First-principles data

Formula & Symmetry & Case & Functional & Remark & Result & observed \\
\hline
Li4SrSe2I2 & P4/mmm & +2% uniaxial strain along [110], other dimensions held & GGA-PBEsol & - & electron band mass 0.56 m₀ & - \\
Ge$_{5}$HfN$_{8}$ & R-3m & - & GGA-PBE & - & electron band mass 0.16 m₀ & - \\
MoIrO$_{6}$ & P4/mmm & at 10 gigapascals & GGA-PBE & - & N(E$_{F}$) 0.330 states/eV per atom & - \\
Ge$_{2}$BiAlS$_{5}$ & P3m1 & - & rev-vdW-DF2 & - & ΔH$_{f}$ -0.57 eV per atom & - \\
Ta$_{2}$GeTe & Imm2 & (010) biaxial strain, ε = +3% & GGA-PBEsol & - & maximum first-shell bond length around germanium 2.662 Å; strain along the (010) plane normal -2.832 % & - \\
smithsonite (ZnCO3) & R-3c & +1.5% biaxial strain in the (0001) plane & MACE-MPA-0 (machine-learned potential) & - & cell volume per atom 10.0 Å3/atom & unstrained ZnCO3 (R-3c): volume 9.39 Å³/atom (diffraction) \\
HfCo$_{2}$ & Fd-3m & - & r²SCAN & - & density of states within about 0.2 eV of the Fermi energy 0.477 states/eV per atom; spin polarization near the Fermi level -0.02 %; maximum local spin moment 1.287 μB & - \\
t-zirconium oxide & - & (001) biaxial strain, ε = -3.6% & GGA-PBE & - & cell volume per atom 10.8 Å3/atom & unstrained ZrO2 (P42/nmc): volume 11.13 Å³/atom (diffraction) \\
HfTi2V2N5 & Immm & +4.5% shear strain between [100] and [001] & GGA-PBEsol & - & mean nearest-neighbour (NN) spacing 2.042 Å; min. N–1NN distance 2.014 Å; maximum first-shell bond length around nitrogen 2.275 Å & - \\
HgSiNP & P3m1 & -0.75% axial strain in the [11-20] direction & rSCAN & - & cell volume per atom 17.2 Å3/atom & - \\
rhombohedral La$_{2}$MnCoO$_{6}$ & - & - & GGA-PBE & - & density of states within about 0.2 eV of the Fermi energy 0.544 states/eV per atom; spin polarization near the Fermi level -96.02 %; maximum local spin moment 2.872 μB & - \\
cubic SrVO3 & Pm-3m & at 12 GPa & GGA-PBE & - & density of states within about 0.2 eV of the Fermi energy 0.310 states/eV per atom; spin polarization near the Fermi level 14.29 % & - \\
karrooite (MgTi2O5) & Cmcm & +1% biaxial strain in the (100) plane & optB88-vdW & doubtful & electron band mass 1.82 m₀ & - \\
elemental silicon clathrate VIII & - & - & EDIP (force field) & - & cell volume per atom 22.8 Å3/atom & Si (Fd-3m): volume 20.02 Å³/atom (298 K, diffraction) \\
SrCaF$_{4}$ & P4/mmm & - & GGA-PBE & - & frequency of the lowest Γ-point optical mode (negative values denote imaginary frequencies) 130.8 cm^-1; mean clamped-ion dielectric constant 2.238; orientationally averaged refractive index in the long-wavelength limit 1.496; optical birefringence (extraordinary minus ordinary) 0.000 & - \\
Ag$_{5}$CuSn$_{2}$ & Pmm2 & -1% axial strain in the [010] direction & PW91 & - & density of states within about 0.2 eV of the Fermi energy 0.286 states/eV per atom & - \\